First-principles data

Task: estimate the r²SCAN result for La$_{3}$Sn$_{4}$ (Cmcm, orthorhombic).
Answer: volume 31.3 Å³ per atom

Task: estimate the r²SCAN result for Sc$_{4}$NiBi$_{2}$ (I4/mcm, tetragonal).
Answer: volume 23.6 Å³ per atom

Task: estimate the r²SCAN result for cubic La2O3 (Ia-3).
Answer: volume 18.4 Å³ per atom
Experimentally, it has a volume of 18.62 Å³/atom (diffraction).

Task: estimate the r²SCAN result for PaIr$_{3}$ (Pm-3m, cubic).
Answer: volume 16.8 Å³ per atom
In experiments on it, the volume is 16.57 Å³/atom (diffraction).

Task: estimate the r2SCANh result for PbGa2O4 (Ama2).
Answer: volume 15.1 Å³ per atom
In experiments on it, the volume is 15.07 Å³/atom (diffraction).

Q: What does r²SCAN give for Ni$_{7}$Cu$_{2}$ (P-31m, trigonal)?
A: The volume is 10.7 Å³ per atom.

Q: What does r²SCAN give for RbPd$_{3}$O$_{6}$ (C2/m, monoclinic)?
A: The volume is 16.6 Å³ per atom.

Q: What does r2SCAN+rVV10 give for BiCu$_{3}$Se$_{4}$ (I-42m, tetragonal)?
A: The volume is 23.0 Å³ per atom.

Task: estimate the r²SCAN result for Bi6CoO12 (P-1).
Answer: volume 14.9 Å³ per atom

Q: What does r2SCAN+rVV10 give for indium(III) telluride (Cc, monoclinic)?
A: The volume is 35.9 Å³ per atom.
Experiment gives In2Te3 (F-43m) a volume of 35.18 Å³/atom (diffraction).

Q: What does r2SCAN+U give for NiMnP$_{2}$O$_{7}$ (C2, monoclinic)?
A: The volume is 10.9 Å³ per atom.

Q: What does HSE06 give for Ba$_{3}$Si$_{6}$O$_{12}$N$_{2}$ (P-3, trigonal)?
A: The volume is 13.9 Å³ per atom.

Q: What does r²SCAN give for AgBi$_{3}$O$_{6}$ (P2/m, monoclinic)?
A: The volume is 15.3 Å³ per atom.

Task: estimate the HSE06 result for lithium tungstate (Fd-3m, cubic).
Answer: volume 10.9 Å³ per atom
Experimentally, Li2WO4 (C2/c) has a volume of 10.36 Å³/atom (diffraction).

Q: What does r2SCAN+rVV10 give for Tb$_{5}$GeTe$_{4}$ (C2/m, monoclinic)?
A: The volume is 28.5 Å³ per atom.

Q: What does r²SCAN give for Sr$_{3}$CaO$_{4}$ (Imm2, orthorhombic)?
A: The volume is 19.3 Å³ per atom.

Task: estimate the r2SCAN+rVV10 result for MgInAlS$_{4}$ (I-4, tetragonal).
Answer: volume 23.6 Å³ per atom

Task: estimate the r²SCAN result for Sr2CuGaO3S (P4/nmm).
Answer: volume 14.7 Å³ per atom

Q: What does r2SCAN+rVV10 give for Bi$_{2}$In$_{2}$Se$_{5}$ (P-3m1, trigonal)?
A: The volume is 27.1 Å³ per atom.

Q: What does r²SCAN give for FeZn3 (Pm-3m)?
A: The volume is 13.0 Å³ per atom.

Task: estimate the r²SCAN result for Y$_{3}$Ni$_{6}$Zn$_{2}$ (Im-3m, cubic).
Answer: volume 15.7 Å³ per atom

Q: What does r²SCAN give for KRh$_{2}$P$_{2}$ (I4/mmm, tetragonal)?
A: The volume is 20.0 Å³ per atom.
Experiment gives it a volume of 19.59 Å³/atom (diffraction).

Task: estimate the r²SCAN result for Cs2LiLa(BO3)2 (Pbcm).
Answer: volume 15.9 Å³ per atom
As measured, it has a volume of 15.85 Å³/atom (296 K, diffraction).

Q: What does r²SCAN give for Y$_{3}$MnCo$_{8}$ (R3m, rhombohedral)?
A: The volume is 14.7 Å³ per atom.